Na5InO4 [Pmmn], (010) surface, 3.8 Å film
functional: r2SCAN
theoretical smallest direct gap: 1.244 eV

CdPb₄S₃Se₂ (100) [I4mm], 8.4 Å slab
functional: TPSS
theoretical smallest direct gap: 1.381 eV

AlGa₂InP₄ (112̄0) [P3m1], 3.9 Å slab
functional: PBEsol
theoretical smallest direct gap: 2.042 eV

HgCaI₂ (112̄0) [R3̄m], 11.0 Å slab
functional: HSEsol
theoretical smallest direct gap: 3.894 eV

CdSiN₂ (010) [Pna2₁], 10.0 Å slab
functional: HISS
theoretical smallest direct gap: 3.615 eV

ZnKP (112̄0) [P6₃/mmc], 4.0 Å slab
functional: PBEsol+D3(BJ)
theoretical smallest direct gap: 1.585 eV

TaMg₂N₃ [C2/c]
functional: HSEsol
theoretical smallest direct gap: 3.418 eV
hole mass (harmonic mean over directions): 0.588 m_e

Zn₄HgS₃Te₂ [Cm]
functional: PBEsol
theoretical smallest direct gap: 0.647 eV

B₇N₄P₃ [Cm], isolated sheet, layer number N = 1
functional: r2SCAN+D3(BJ)
theoretical smallest direct gap: 1.458 eV

ordered Mg₀.₂Zn₀.₈O (010) [Immm], 4.3 Å slab
functional: HSE06
theoretical smallest direct gap: 2.731 eV
experiment: Mg0.2Zn0.8O (alloy, Fm-3m): smallest direct gap = 4.73 eV (film, abstract says band gap)

Sn3S3Se2Te [Cm], sheet, 2 layers
functional: HSE06+D3
theoretical smallest direct gap: 0.450 eV

SnSSe [P6₃mc]
functional: rev-vdW-DF2
theoretical smallest direct gap: 0.833 eV

Sn₅SrTe₆ [C2/m]
functional: r2SCAN+rVV10
theoretical smallest direct gap: 0.563 eV

Ag₂MgGeSe₄ (100) [I4̄], 5.9 Å slab
functional: HISS
theoretical smallest direct gap: 3.104 eV

LaAcS₄ (010) [Cm], 5.2 Å slab
functional: r2SCAN
theoretical smallest direct gap: 2.911 eV

RbNaTlBi, (11-20) film, about 11 Å thick (on the ordered crystal's own axes), with In for the outermost Na
functional: HSE06
theoretical smallest direct gap: 0.753 eV

ZrHfS₃Te [Pm], isolated sheet, layer number N = 1
functional: TM
remark: doubtful: the gap is so narrow that the bands may be crossed or inverted
theoretical smallest direct gap: 0.183 eV

HfS2Br2 [C2/m]
functional: rev-vdW-DF2
theoretical smallest direct gap: 1.610 eV

ordered GaAs₀.₄Sb₀.₆ (100) [I4̄m2], 6.3 Å slab
functional: HSEsol
theoretical smallest direct gap: 0.791 eV

Zn₄MgSe₄Te (010) [Cm], 4.1 Å slab
functional: HSE06
theoretical smallest direct gap: 3.483 eV

GaIn₃Se₃S [Pmc2₁], isolated sheet, number of layers: 2
functional: HISS
theoretical smallest direct gap: 2.353 eV

ordered Rb₀.₂K₀.₈F (110) [C2/m], 10.8 Å slab
functional: r2SCAN+D4
theoretical smallest direct gap: 5.065 eV

ZrCu₂S₃ [P2₁/m], isolated sheet, layer number N = 1
functional: HSE06+D3
theoretical smallest direct gap: 1.637 eV

Hg₂CuBS₄ (100) [I4̄], 13.6 Å slab
functional: HSE12+SOC
theoretical smallest direct gap: 1.744 eV

In3GaPSb3 [Cm], (010) surface, 6.6 Å film
functional: HSE06
theoretical smallest direct gap: 1.093 eV

AuCsSe₃ [C2/c]
functional: HSE06
theoretical smallest direct gap: 2.332 eV

BiBa₂I [R3̄m]
functional: LDA (VWN)
theoretical smallest direct gap: 0.954 eV

TlLi₂AsI₆, film with its surfaces parallel to the (112̄0) planes, with a thickness of about 11 Å, orientation given in the ordered crystal's own axes
functional: HSE12
theoretical smallest direct gap: 2.545 eV

SnBe₂SiP₄ (100) [I4̄], 5.2 Å slab
functional: HISS
theoretical smallest direct gap: 1.200 eV

SrCoO6At [P312]
functional: r2SCAN
theoretical smallest direct gap: 1.192 eV

WTe₂ [P6̄m2], isolated sheet, layer number N = 1
functional: HSE06
theoretical smallest direct gap: 1.474 eV

CaO₂ (001) [Immm], 9.1 Å slab
functional: optB88-vdW
theoretical smallest direct gap: 1.956 eV